Simulation summary

crystal  space group  system  method  theoretical E_g [eV]  expt.
SrSnS3  R3m  at 3 GPa  HSE06@PBE  0.8  -
InBr  Cmcm, #63  -  GW (G0W0 from PBE)  1.3  band gap = 2.13 eV (an indirect exciton gap, at 2 K, by wavelength-modulated absorption, on a single crystal)
Ni3Sn4  C2/m, #12  +1% [010] uniaxial strain, lateral dimensions fixed  PBE  0.0  unstrained Ni3Sn4 (C2/m): band gap = 0 eV (metallic, no gap)
MgAg2Cd  Fm-3m  -  r2SCAN+rVV10  0.0  -